DFT results

K3B6O10Br [No. 160] was studied in vdW-DF-cx, where its E_form equals -2.4 eV per atom.
Within OFR2, cubic Laves phase ytterbium dialuminide is found to have an E_form of -0.5 eV per atom.
Within RPBE, holmium orthocobaltite (HoCoO3) [No. 62] is found to have an E_form of -2.1 eV per atom.
Within revPBE+D3, beta-CdP2 [P43212] is found to have an E_form of 0.0 eV per atom.
BaHgS2 [Pmc21] was studied in PBE+D3, where its E_form equals -1.3 eV per atom.
Within GGA-PBE, Ru2VSi [Fm-3m] is found to have an E_form of -0.6 eV per atom.
Within PBE0, thallium vanadium sulfide (Tl3VS4) [No. 217] is found to have an E_form of -0.7 eV per atom.
NaCl-type rubidium hydride was studied in optB88-vdW, where its E_form equals -0.3 eV per atom. In experiments on RbH (Fm-3m), the formation enthalpy is -54 kJ/mol.
Within r2SCANh, Zn3In2S6 [No. 156] is found to have an E_form of -0.8 eV per atom.
Within revPBE, Li2In2GeS6 [Cc] is found to have an E_form of -0.7 eV per atom.
Ni3Sn-type lanthanum trialuminide was studied in PBE+D3, where its E_form equals -0.4 eV per atom. Measurements on LaAl3 (P63/mmc) find a formation enthalpy of -176 kJ/mol (powder, direct calorimetry).
Within r²SCAN, potassium triniobate (KNb3O8) [No. 63] is found to have an E_form of -2.9 eV per atom.